{"compound": "HgCdC4N4S4", "space_group": "No. 82", "method": "DFT-PBEsol", "remark": "doubtful: two programs disagree under PBEsol", "atomic volume [Å3/atom]": 21.4}
{"compound": "CaYAuAg", "space_group": "No. 216", "method": "MACE-MPA-0 (machine-learned potential)", "modulus of rigidity (Hill average) [GPa]": 25.00, "modulus of elasticity (Hill average) [GPa]": 64.93, "C11 [GPa]": 85.49, "C12 [GPa]": 37.76, "C44 [GPa]": 25.79, "VRH Poisson's ratio": 0.298}
{"compound": "La2Cu2GeSn", "space_group": "No. 187", "method": "DFT-PBEsol", "atomic volume [Å3/atom]": 22.7}
{"compound": "TiSnS4", "space_group": "No. 82", "method": "DFT-PBEsol", "me* [m0]": 0.65}
{"compound": "LiBa2AgP2", "space_group": "P-6m2", "method": "vdW-DF-cx", "directionally averaged hole effective mass (harmonic mean) [m0]": 0.160}
{"compound": "HfTi2GaB", "space_group": "No. 123", "method": "DFT (LDA)", "near-Fermi-level density of states (DOS, window half-width ≈ 0.2 eV) [states/eV per atom]": 0.650}
{"compound": "Lu2Al2GaN5", "space_group": "No. 166", "system": "-3.6% uniaxial deformation along [1-100], cell otherwise fixed", "method": "r2SCAN+D3(BJ)-ATM", "mean high-frequency relative permittivity": 7.090, "n∞ (orientational average)": 2.663}
{"compound": "WFe2ScN", "space_group": "No. 123", "method": "PET-OMat-S (machine-learned potential)", "heat of formation [eV atom⁻¹]": -0.13}
{"compound": "Zr4AlC2P", "space_group": "P-6m2", "method": "DFT-PBEsol", "bulk elastic modulus [GPa]": 149}
{"compound": "CaF2 (calcium difluoride)", "space_group": "No. 225", "system": "[110], [001] shear strain component = +2.25%", "method": "DFT (r2SCAN)", "energy relative to the unstrained structure [meV/atom]": 0.747, "tangential stress [GPa]": 0.792}
{"compound": "Pb2SeTe", "space_group": "P3m1", "system": "at 0.5 GPa", "method": "DFT-PBEsol", "computed energy gap [eV]": 0.80, "experiment": "PbSe0.5Te0.5 (alloy, Fm-3m) at ambient pressure: band gap 0.3 eV (300 K, optical gap)"}
{"compound": "C40 tantalum disilicide", "method": "SCAN+rVV10", "computed energy gap [eV]": 0.00, "experiment": "band gap 0 eV (a metal, no gap)"}